First-principles data

| Formula | Method | Mean electron effective mass [m_e] | measured |
|---|---|---|---|
| zinc-blende ZnS | PBE | 0.17 | electron mass = 0.2 m_e (infrared cyclotron resonance in pulsed fields) |